First-principles data

Cs2AuTlI6 in P4/mmm (at 2 GPa) was studied in DFT (PBEsol) (remark: doubtful), where its density of states within about 0.2 eV of the Fermi level equals 0.214 states/eV per atom. Within DFT (PBEsol), V$_{2}$STe$_{2}$ in P-6m2 (+3.6% [1-100]/[11-20] shear strain) is found to have a mean distance to the nearest neighbour of 2.479 Å, a shortest distance from S to its first shell of neighbours of 2.166 Å and a longest distance from S to its first shell of neighbours of 2.171 Å. Within PET-OMat-S (machine-learned potential), LiCuS in P-42m is found to have a shear modulus (Hill average) of 31.53 GPa, a Young's modulus (Hill average) of 82.25 GPa, a highest zone-centre vibration of the computed cell of 441.6 cm⁻¹ and an energy relative to the F-43m order of 17.51 meV/atom. Within WC, Zn$_{6}$S$_{2}$Se$_{3}$Te in P3m1 is found to have a formation energy of -0.63 eV/atom. In$_{7}$AlAs$_{8}$ in P-42m was studied in PET-OMat-S (machine-learned potential), where its formation energy equals -0.26 eV/atom. Within DFT-LDA, diamond cubic Si in Fd-3m is found to have a volume of 19.8 Å³/atom. In the lab, Si (Fd-3m) shows a volume of 20.02 Å³/atom (diffraction). VO2 in I41/amd was studied in revPBE, where its density of states within about 0.4 eV of the Fermi level equals 0.632 states/eV per atom, its spin polarisation near the Fermi level equals 97.24 % and its largest spin moment on one atom equals 0.880 μB. Within DFT-LDA, a two-dimensional (2D) nanosheet of Ta$_{3}$CrSe$_{8}$ is found to have a calculated band gap of 0.00 eV. TaNbRu$_{2}$ in P4/mmm ((001) biaxial strain, ε = +0.75%) was studied in PET-OMAD-S (machine-learned potential), where its volume equals 15.6 Å³/atom. Within DFT (PBEsol), AlNbO4 in P-4m2 (at 10 GPa) is found to have a calculated band gap of 2.33 eV. Within DFT (PBE), ZrGe3Si2N8 in Pm (remark: doubtful) is found to have a hole mass (harmonic mean over directions) of 1.495 m_e. Within rVV10, FeC$_{2}$N$_{2}$S$_{2}$ in P-1 ((001) biaxial strain, ε = +0.8%) is found to have a longest distance from C to its first shell of neighbours of 1.176 Å and a strain normal to the (001) plane of -0.552 %. Within DFT (PBEsol), HFeSe$_{2}$ in Cmcm is found to have a volume of 15.9 Å³/atom. Ti$_{3}$Mn$_{3}$Sn$_{2}$ in P-6m2 (-0.5% strain applied along the [0001] axis) was studied in SevenNet-l3i5 (machine-learned potential), where its volume equals 16.0 Å³/atom. NiSi$_{2}$ (nickel disilicide) in Fm-3m was studied in DFT-LDA, where its volume equals 12.9 Å³/atom. Experimentally, it has a volume of 13.17 Å³/atom (diffraction). NiAs-type MoN in P63/mmc (+2.25% biaxial strain in the (10-10) plane) was studied in DFT (PBE), where its lattice constant c equals 5.813 Å, its density equals 8.798 g/cm³, its mean distance to the nearest neighbour equals 2.197 Å, its shortest distance from N to its first shell of neighbours equals 2.197 Å, its longest distance from N to its first shell of neighbours equals 2.209 Å and its strain normal to the (10-10) plane equals -1.529 %. In the lab, unstrained MoN (hexagonal) shows a density of 9.2 g/cm³ (298 K).